Calculated properties

| formula | symmetry | case | lab value | functional | remark | result |
|---|---|---|---|---|---|---|
| Hf2Ni3Cu4 | C2/m | (001) surface, 6.0 Å film | - | r2SCAN meta-GGA | - | calculated energy band gap 0.00 eV |
| NaLiMnIBr3 | P1, No. 1 | - | - | r2SCAN meta-GGA | - | mass density 3.223 g/cm³; average nearest-neighbor distance ⟨dNN⟩ 2.590 Å; lattice parameter a 6.613 Å; lattice parameter b 6.711 Å; c-axis length 6.975 Å; average nearest-neighbor distance around I (CN = 3) 2.917 Å |
| CdCuBi4S8 | C2/m, No. 12 | - | - | MACE-MPA-0 (machine-learned potential) | - | highest Γ-point phonon frequency of the simulation cell 298.5 cm⁻¹ |
| La2YLu3O9 | P3m1, No. 156 | - | - | r2SCAN+D3(BJ) | - | εs 20.9 |
| Th2N2S(11-20) | P-3m1, No. 164 | film 4.0 angstroms in thickness | - | HSE06 hybrid DFT | - | calculated Eg^dir 2.395 eV |
| CdZn3Se3Te(11-20) | P3m1, No. 156 | film 10.3 angstroms in thickness | - | HISS | - | E_vac − E_VBM 6.02 eV |
| SnSi4C3Ge2 | P3m1, No. 156 | point defect P_C (next to 1 Si), 1 out of 9 | - | GFN1-xTB (tight binding) | - | DOS within ~0.4 eV of EF 0.180 states/eV per atom |
| Y2Al(001) | Pnma, No. 62 | film 18.7 angstroms in thickness | - | optB88-vdW | - | calculated energy band gap 0.00 eV |
| HfSi2C3 | P3m1, No. 156 | - | - | HSE12s | - | calculated widest gap in the density of states around EF 1.650 eV; calculated E_LUMO − E_HOMO 1.650 eV |
| CrAl8 | I4/mmm, No. 139 | - | - | HSE06 hybrid DFT | - | net magnetic moment μ 0.41 μ_B/atom |
| MgAg2GeS4 | Pmn2_1, No. 31 | neutral point defect v_Mg, calculated in a cell of 32 atoms | - | DFT (PBEsol) | - | calculated widest gap in the density of states around EF 1.079 eV; calculated E_LUMO − E_HOMO 0.000 eV |
| ilmenite-type magnesium metagermanate | R-3, No. 148 | point defect Co_Mg, dopant: Co, 12.5% | undoped MgGeO3 (Pbca): optical gap = 5.68 eV (polycrystal, 295 K, diffuse reflectance) | revM06 | - | calculated widest gap in the density of states around EF 7.330 eV; calculated E_LUMO − E_HOMO 7.330 eV; total magnetic moment per cell 3 Bohr magnetons; largest atomic spin magnetic moment 2.765 Bohr magnetons |
| ordered Mg2In2.5Ga0.5 | P-1, No. 2 | - | - | MS-PBEl | doubtful: it includes the strain energy of another functional's geometry | ΔEf -0.12 eV atom⁻¹ |
| Fe2Pt5Ge | Pbam, No. 55 | point defect Bi_Ge, 1 out of 4 | - | r2SCAN meta-GGA | - | DOS within ~0.4 eV of EF 0.767 states/eV per atom; total magnetic moment per cell 0.002 Bohr magnetons; largest atomic spin magnetic moment 3.385 Bohr magnetons |
| Ba3YSb2O9 | P-3m1, No. 164 | neutral point defect Y_Ba (site 1 of 2), 30-site supercell, all Δμ = 0 relative to the elemental phases | - | MS-PBEl | doubtful: it includes the strain energy of another functional's geometry | defect formation energy 1.81 eV |
| ordered MgBr0.5I1.5 | Pm, No. 6 | two-dimensional structure, 2 layers thick | - | rVV10 | - | E_vac − E_CBM 3.04 eV |
| Nb2CN | P3m1 | neutral C vacancy (site 2 of 2), 32-atom cell, from the pure elements | - | mBEEF | doubtful: it includes the strain energy of another functional's geometry | defect formation energy 0.97 eV |
| Pd8SbSe2(100) | C2/m, No. 12 | film 20.9 angstroms in thickness | - | vdW-DF2 | doubtful: it includes the strain energy of another functional's geometry | surface energy γ 0.39 J/m^2 |
| NiAs-type magnesium selenide | P6_3/mmc, No. 194 | neutral point defect Se_i, 36-atom host supercell, Se-rich regime | - | LAK | doubtful: it includes the strain energy of another functional's geometry | defect formation energy 2.69 eV |
| Pt8PdCu2(100) | C2/m, No. 12 | film 13.4 angstroms in thickness | - | r2SCAN meta-GGA | - | DOS within ~0.2 eV of EF 1.271 states/eV per atom |
| ZnSb2(001) | P2_1/c, No. 14 | film 8.6 angstroms in thickness | - | r2SCAN meta-GGA | - | surface energy γ 0.47 J/m^2 |
| NbMo6(10-11) | R-3m, No. 166 | film 7.6 angstroms in thickness | - | DFT (PBEsol) | - | calculated energy band gap 0.00 eV |
| PtS2Cl2 | C2/m, No. 12 | - | - | DFT-LDA | doubtful: it includes the strain energy of another functional's geometry | ΔEf -0.60 eV atom⁻¹ |
| FeCN2 | P63/mmc | (11-20) surface, 7.6 Å film | - | PBEsol+DMFT | not the ground state | maximum long-time d-shell magnetic moment in the paramagnetic phase 3.706 Bohr magnetons; maximum instantaneous local moment of a d shell 3.749 Bohr magnetons |
| copper metasilicate | Pmma, No. 51 | point defect C_O (2-fold site), 1 out of 24 | - | r2SCAN+rVV10 | not the ground state | substitutional energy 7.44 eV |
| NiV2S4 | C2/m | (010) surface, 4.8 Å film | - | r2SCAN meta-GGA | - | surface energy γ 0.64 J/m^2 |
| HfVO4 | P2_1/c, No. 14 | - | - | r2SCAN meta-GGA | - | ΔEf -3.12 eV atom⁻¹ |
| ScU3Co6Ge2 | P3m1 | - | - | r2SCAN meta-GGA | doubtful | DOS within ~0.4 eV of EF 0.953 states/eV per atom; spin polarization ratio near the Fermi energy 30.89 %; largest atomic spin magnetic moment 1.751 Bohr magnetons; mixing energy relative to U2Co3Ge and Sc2Co3Ge in the P63/mmc structure 21.80 meV/atom |
| Ag2CuPTe4 | I-4, No. 82 | point defect Au_Ag (site 2 of 2), 1 out of 8 | - | HSE06 hybrid DFT | doubtful: it includes the strain energy of another functional's geometry | substitutional energy 0.35 eV |
| La2NiTiO6 | R-3 | - | - | PET-OMat-S (machine-learned potential) | not the ground state | cell volume per atom 12.3 Å³ per atom |
| W5MoN6 | P3m1, No. 156 | neutral point defect v_N (site 3 of 6), calculated in a cell of 48 atoms | - | HSE03 | - | DOS within ~0.4 eV of EF 0.582 states/eV per atom |
| cubic perovskite strontium metasilicate | - | point defect Gd_Sr, 1 out of 8 | - | HSE06 hybrid DFT | doubtful | total magnetic moment per cell 7.75 Bohr magnetons; largest atomic spin magnetic moment 6.847 Bohr magnetons |